Simulation summary

We ran DFT-r2SCAN on HfNiH<sub>3</sub> [Pnma] and found that its heat of formation is -0.4 eV/atom.
When BaAlSi [P-6m2] is calculated with DFT-r2SCAN, the cell volume per atom is 28 A^3/atom.
When a (101)-oriented surface of AgVO<sub>2</sub>(OH)<sub>2</sub> [C2/c] is calculated with r2SCAN+rVV10 (remark: perhaps lowered by a distortion), the surface energy per unit area is 0.3 J/m².
When LuMg<sub>2</sub>Ni [Cmcm] is calculated with DFT-r2SCAN, the B<sub>0</sub> is 56 GPa.
We ran DFT-HSE06 on CuHgInTe<sub>3</sub> [Cm] and found that its computed band gap E<sub>g</sub> is 0.5 eV.
When 2H-chromium disulfide is calculated with r2SCAN+rVV10, the B<sub>0</sub> is 41 GPa.
When silicon ditelluride (SiTe<sub>2</sub>) [I4<sub>1</sub>/a] is calculated with r2SCAN+rVV10, the B<sub>0</sub> is 7 GPa.
We ran DFT-r2SCAN on CaTi<sub>6</sub>O<sub>12</sub> [C2/m] and found that its computed band gap E<sub>g</sub> is 0.2 eV.
When C<sub>i</sub> in Ni<sub>2</sub>AlGe [P2<sub>1</sub>] is calculated with DFT-r2SCAN, the E<sub>b</sub> of one added C atom is -3.35 eV, the effective volume of one added carbon atom is 10.8 Å³ and the difference in total cell magnetic moment (with minus without one interstitial C atom) is 0.00 Bohr magnetons.
We ran DFT-r2SCAN on MgTiPd<sub>2</sub> [Fm-3m] and found that its computed band gap E<sub>g</sub> is 0.0 eV.
We ran DFT-PBEsol on Cs<sub>2</sub>AuTl<sub>2</sub>In<sub>4</sub> [I4/mmm] and found that its cell volume per atom is 33 A^3/atom.
We ran DFT-r2SCAN on a (001)-oriented surface of TiNi<sub>2</sub>Pt [P4/mmm] (treated as non-magnetic) and found that its surface energy per unit area is 2.6 J/m².
When the (001) surface of Na18LiSr2Mg19RhBi19 [P1] is calculated with DFT-r2SCAN (remark: on the Na side of (001), next to Rh), the dissociative adsorption barrier of gas-phase CH<sub>4</sub> (r2SCAN) is 0.56 eV, the r²SCAN barrier height ΔE‡ for dissociating adsorbed CH<sub>4</sub> is 0.66 eV, the CH<sub>4</sub> dissociation TS energy (r2SCAN) is 0.56 eV and the dissociative chemisorption energy of CH<sub>4</sub> with fragments on neighbouring sites at the r²SCAN level is -0.35 eV.
We ran DFT-r2SCAN on Sc<sub>2</sub>NiIr [Fm-3m] and found that its heat of formation is -0.8 eV/atom.
We ran DFT-r2SCAN on indium(III) arsenate (InAsO<sub>4</sub>) [Cmcm] and found that its cell volume per atom is 13 A^3/atom.
We ran DFT-PBEsol on ZrRh<sub>2</sub>Bi [I4/mmm] and found that its heat of formation is -0.5 eV/atom.
When Na<sub>3</sub>LiSi<sub>3</sub>B<sub>9</sub> [R-3m] is calculated with DFT-r2SCAN, the G-modulus is 54 GPa and the Young's modulus (Y) is 133 GPa.
When Mn<sub>9</sub>Pd<sub>10</sub>Ge<sub>8</sub> [Cm] is calculated with DFT-r2SCAN, the density ρ is 8.72 g cm⁻³, the energy above the convex hull of competing phases is 25 meV per atom, the cohesive energy (E<sub>coh</sub>) is 4.15 eV/atom and the Fermi-level density of states is 0.23 per eV per atom.
When RbMg<sub>6</sub>(BF<sub>4</sub>)F<sub>12</sub> [C2/m] is calculated with DFT-PBEsol, the density ρ is 2.78 g cm⁻³ and the energy above the convex hull of competing phases is 33 meV per atom.
When AlRhO<sub>3</sub> [R3c] is calculated with DFT-HSE06, the computed band gap E<sub>g</sub> is 3.6 eV.
We ran DFT-HSE06 on CaGaSnN3 [Cc] and found that its net magnetic moment μ is 0.0 μB per atom.
We ran RPBE on a (101)-oriented surface of La<sub>8</sub>Sn<sub>3</sub>BiON<sub>2</sub>F [P2<sub>1</sub>] (remark: on (101), N next to La, H to La and Sn) and found that its RPBE energy barrier for dissociative chemisorption of NH<sub>3</sub>(g) is 0.15 eV, its activation barrier E<sub>a</sub> for NH<sub>3</sub>(ads) dissociation calculated with the RPBE functional is 0.85 eV, its transition-state energy E<sub>TS</sub> for dissociative adsorption of NH<sub>3</sub> with the RPBE functional is 0.15 eV and its final-state energy E<sub>FS</sub> for NH<sub>3</sub> dissociation (adjacent fragments, RPBE) is -0.98 eV.
When Li<sub>17</sub>Mg<sub>18</sub>Ni<sub>4</sub> [I4/mmm] is calculated with DFT-PBEsol, the G-modulus is 16 GPa and the Young's modulus (Y) is 39 GPa.
When bismuth(III) phosphate (BiPO<sub>4</sub>) [I4<sub>1</sub>/a] is calculated with DFT-r2SCAN, the cell volume per atom is 12 A^3/atom. As measured, BiPO4 (P21/m) has a volume of 13.44 Å³/atom (diffraction).